Compound	Symmetry	System	experiment	Functional	Remark	Result
orthorhombic RuB₂	No. 59	under +0.75% shear between [001] and [100]	-	PBEsol	-	density of states within about 0.2 eV of the Fermi energy 0.214 states/eV per atom; strain energy per atom 0.149 meV/atom; shear stress τ 0.739 GPa
zinc-blende GaSb	F-43m	-	formation enthalpy = -41.7 kJ/mol, or -0.216 eV/atom (ZnS type, 298 K)	LDA	-	ΔE_f -0.14 eV atom⁻¹
orthorhombic CoMn	No. 51	-	-	HSEsol	without LO-TO splitting	highest phonon wavenumber at q = 0 (without LO–TO splitting) 337 cm^-1
tetragonal Ni₂ZrSc	No. 123	-	-	OFR2	-	density of states within about 0.2 eV of the Fermi energy 0.919 states/eV per atom; mean Fermi velocity ⟨v_F⟩ 3.968 10⁵ m/s
tetragonal Ga₂LiNaSe₄	No. 82	-	-	LDA	-	ΔE_f -0.84 eV atom⁻¹
rhombohedral ordered Ga₀.₄Al₀.₆Sb	No. 160	-	-	PET-OMat-S+D3(BJ) (machine-learned potential)	-	volume per atom 29.0 Å3/atom
tetragonal Al₂CdTe₄	No. 125	-	-	optPBE-vdW	-	ΔE_f -0.32 eV atom⁻¹
tetragonal TaTi₂ScO₈	No. 119	-	-	r2SCAN	without LO-TO splitting	highest phonon wavenumber at q = 0 (without LO–TO splitting) 947 cm^-1
rhombohedral Sn₃SSe₅	No. 146	-	Sn3SSe5 (alloy, P-3m1): optical gap = 1.41 eV (300 K, piezoreflectance)	AK13	-	calculated energy band gap 1.47 eV
rhombohedral K₂FBr	No. 166	-	-	DD-RSH-CAM	-	calculated energy band gap 7.63 eV
monoclinic WF₅	No. 15	-	WF5 (C2/m): formation enthalpy = -2.517 eV/atom (alkaline hydrolysis calorimetry)	r2SCAN+rVV10	-	ΔE_f -2.66 eV atom⁻¹
gamma-P3N5	Imm2	at 16 GPa	-	r2SCAN	without LO-TO splitting	highest phonon wavenumber at q = 0 (without LO–TO splitting) 1229 cm^-1